First-principles data

| compound | symmetry | system | observed | theory | remark | result |
|---|---|---|---|---|---|---|
| orthorhombic Mn-V-Cr-Ru compound Mn2V2Cr3Ru | Pmmm | - | - | PBEsol | doubtful | computed E_g 0.0 eV |
| triclinic ZnInGaSe3Te | P1 | - | - | PBEsol | - | reciprocal of the direction-averaged inverse hole effective mass 0.229 m0 |
| D022 niobium trialuminide | - | +1% (110) biaxial strain | - | PET-OMAD-S (machine-learned potential) | - | strain energy E_s 2.653 meV per atom; direction-averaged in-plane stress σ_ip (positive for tension) 2.615 GPa |
| monoclinic CdSbO2Cl | C2/m | - | - | PBEsol | doubtful | reciprocal of the direction-averaged inverse hole effective mass 1.579 m0 |
| Sb3Ga3N5As | P3m1 | at 3 GPa | - | r2SCAN+D3(BJ) | - | lattice parameter a 3.219 Å; lattice constant c 21.84 Å; ρ 6.094 g/cm3; average nearest-neighbor distance ⟨d_NN⟩ 2.036 Å; shortest Ga–neighbor distance in the first coordination shell 1.864 Å; d_max from Ga to its first coordination shell 1.878 Å |
| tetragonal Ir-Co compound IrCo8 | I4/mmm | under 8 GPa pressure | - | r2SCAN-L | - | magnetic moment per atom 1.5 Bohr magnetons per atom |
| orthorhombic SrTaNO2 | Pmc2_1 | - | - | WC | - | reciprocal of the direction-averaged inverse hole effective mass 0.717 m0 |
| Ga2AlN2P | P3m1 | at 15 GPa | - | rMS-RPBEl | - | N(E) within ~0.2 eV of E_F 0.094 states/eV per atom |
| tetragonal Fe-Pd-Ni compound FePd3Ni4 | I4/mmm | - | - | HISS | - | atomic volume 14 Å3/atom |
| orthorhombic Co-Cu compound Co5Cu7 | Cmmm | - | - | BEEF-vdW | doubtful: it includes the strain energy of another functional's geometry | heat of formation 0.2 eV atom⁻¹ |
| orthorhombic ZrTiSi2 (zirconium titanium silicide) | Pmm2 | under 3 GPa pressure | - | LDA | - | N(E) within ~0.4 eV of E_F 0.573 states/eV per atom |
| ZnPtO3 | Cmmm | - | - | LDA | doubtful: it includes the strain energy of another functional's geometry | heat of formation -1.1 eV atom⁻¹ |
| orthorhombic Ti-Cr compound Ti5Cr | Cmmm | shear strain of +4.5% between the [001] and [010] directions | - | r2SCAN | - | N(E) within ~0.2 eV of E_F 1.133 states/eV per atom; strain energy E_s 4.876 meV per atom; shear stress τ 2.148 GPa |
| trigonal Si3C2Sn | P3m1 | -0.75% (0001) biaxial strain | - | PBEsol | - | computed E_g 0.0 eV |
| tetragonal LaYO2Te | I4mm | - | - | SevenNet-0 (machine-learned potential) | - | C44 13.63 GPa; ν (Hill average) 0.324; v_L (polycrystal) 4.046 km s⁻¹; polycrystalline shear wave velocity 2.064 km s⁻¹; Debye temperature from elastic constants 249.1 K |
| tetragonal Co-Pd-Zn compound CoPd4Zn | P4/mmm | under 3 GPa pressure | - | v2-sregTM | - | magnetic moment per atom 0.4 Bohr magnetons per atom |
| Si2H2Cl4 | P21/c | +1.5% uniaxial strain along [001], other dimensions held | - | LDA | doubtful | reciprocal of the direction-averaged inverse hole effective mass 6.576 m0 |
| monoclinic RuZr5N5 (ruthenium zirconium nitride) | C2/m | - | - | PET-OMAD-S (machine-learned potential) | - | arithmetic mean of the Voigt and Reuss shear moduli 102.6 GPa; Hill Young's modulus E_H 265.6 GPa; ν (Hill average) 0.295; v_L (polycrystal) 6.808 km s⁻¹; polycrystalline shear wave velocity 3.672 km s⁻¹; Debye temperature from elastic constants 526.6 K |
| cubic Ti-Ga compound TiGa7 | Fm-3m | -1% (001) biaxial strain | - | r2SCAN | - | ρ 6.768 g/cm3; average nearest-neighbor distance ⟨d_NN⟩ 2.833 Å; shortest Ga–neighbor distance in the first coordination shell 2.833 Å; d_max from Ga to its first coordination shell 2.865 Å; strain component in the direction normal to (001) 1.227 % |
| CaLa2O4 | Cmcm | - | - | PBEsol | - | atomic volume 16 Å3/atom |
| tetragonal Nb-Mo-Mn compound Nb5MoMn4 | P4/mmm | - | - | r2SCAN | - | N(E) within ~0.2 eV of E_F 0.500 states/eV per atom |
| orthorhombic lanthanum titanium trioxide | Pnma | +1.6% strain applied along the [001] axis | unstrained LaTiO3 (Pnma): volume 12.52 Å³/atom (diffraction) | PET-OMAD-S (machine-learned potential) | - | atomic volume 12 Å3/atom |
| tetragonal Pt-Rh compound PtRh4 | I4/m | - | - | r2SCAN | - | bulk modulus K 281 GPa |
| cubic Sc2GeSe4 | Fd-3m | - | - | HSE06 | - | computed E_g 1.4 eV |